Computed values

GGA-PBEsol predicts that AlTiLaGe2 (I-4m2) (remark: without LO-TO splitting) has a highest zone-center phonon frequency of 305 cm-1. GGA-PBEsol predicts that Cd4N2BrI (R-3m) (remark: without LO-TO splitting) has a highest zone-center phonon frequency of 354 cm-1. In experiments on unstrained InSb (zincblende, F-43m), the highest zone-centre phonon is 179.6 cm⁻¹ (300 K, polarized micro-Raman). GGA-PBEsol gives wurtzite indium(III) antimonide (+1.5% uniaxial strain along [0001]) (remark: without LO-TO splitting) a highest zone-center phonon frequency of 174 cm-1. Experiment gives unstrained SrO (Fm-3m) a highest zone-centre phonon of 224 cm⁻¹. GGA-PBEsol gives strontia (P63/mmc) (on the lattice of BaO) (remark: without LO-TO splitting) a highest zone-center phonon frequency of 258 cm-1. HSE predicts that NaLiAu2Pb2Te4 (P2) (-3% uniaxial strain along [100], other dimensions held) (remark: without LO-TO splitting) has a highest zone-center phonon frequency of 220 cm-1. SevenNet-0 (machine-learned potential) gives In2Ir2YMg (P-3m1) (remark: doubtful: it relaxed to a cell whose proportions differ from the given one's by over 8%; without LO-TO splitting) a highest zone-center phonon frequency of 272 cm-1. GGA-PBEsol gives CdAuCuGeS3Te (P1) (at 1 GPa) (remark: without LO-TO splitting) a highest zone-center phonon frequency of 358 cm-1. r²SCAN gives WFe3Si2 (P4/mmm) (+1.5% uniaxial strain along [100], other dimensions held) (remark: without LO-TO splitting) a highest zone-center phonon frequency of 462 cm-1. MACE-MPA-0 (machine-learned potential) predicts that Cd3ZnTe4 (I-42m) (remark: without LO-TO splitting) has a highest zone-center phonon frequency of 156 cm-1. PET-MAD-S 1.6 (machine-learned potential) gives SnCd (Pm-3m) (on the lattice of InSn) (remark: without LO-TO splitting) a highest zone-center phonon frequency of 75 cm-1. r²SCAN predicts that ordered Mg0.5Cd0.5Se (P-4m2) (remark: without LO-TO splitting) has a highest zone-center phonon frequency of 314 cm-1. r²SCAN predicts that WRuCoPd (Pmmm) (remark: without LO-TO splitting) has a highest zone-center phonon frequency of 245 cm-1. HSE gives Ti3Ag (Pm-3n) (-3% biaxial strain in the (001) plane) (remark: without LO-TO splitting) a highest zone-center phonon frequency of 327 cm-1. MACE-MPA-0 (machine-learned potential) predicts that IrTl4O4 (C2/m) (remark: doubtful: it relaxed to a cell whose proportions differ from the given one's by over 8%; without LO-TO splitting) has a highest zone-center phonon frequency of 617 cm-1. GGA-PBEsol predicts that FeInB2O6 (R-3) (remark: not the ground state; without LO-TO splitting) has a highest zone-center phonon frequency of 1209 cm-1. GGA-PBEsol predicts that TiRb2Cl4Br2 (I4/mmm) (remark: without LO-TO splitting) has a highest zone-center phonon frequency of 332 cm-1. r2SCAN+D3(BJ) predicts that MgH4O2Br2 (C2/m) (on the lattice of MgH4O2I2) (remark: without LO-TO splitting) has a highest zone-center phonon frequency of 3687 cm-1. GGA-PBEsol predicts that Li3Na3TePo2 (Imm2) (remark: without LO-TO splitting) has a highest zone-center phonon frequency of 259 cm-1. PET-MAD-S 1.6+D3(BJ) (machine-learned potential) gives Ba4Ge3O10 (I4/mmm) (-1.5% uniaxial strain along [110]) (remark: without LO-TO splitting) a highest zone-center phonon frequency of 608 cm-1. LDA predicts that CuYSe2 (C2/m) (remark: without LO-TO splitting) has a highest zone-center phonon frequency of 220 cm-1. r²SCAN gives Al2PSb (R3m) (remark: without LO-TO splitting) a highest zone-center phonon frequency of 435 cm-1. PBE0+SOC predicts that lithium indium ditelluride (P-3m1) (at 6 GPa) (remark: without LO-TO splitting) has a highest zone-center phonon frequency of 304 cm-1. r²SCAN gives AlFeCo2 (Fm-3m) (-1.2% uniaxial strain along [001]) (remark: without LO-TO splitting) a highest zone-center phonon frequency of 367 cm-1. r2SCAN+rVV10 gives PtSn2S3Se3 (Cm) (+2% biaxial strain in the (001) plane) (remark: without LO-TO splitting) a highest zone-center phonon frequency of 321 cm-1.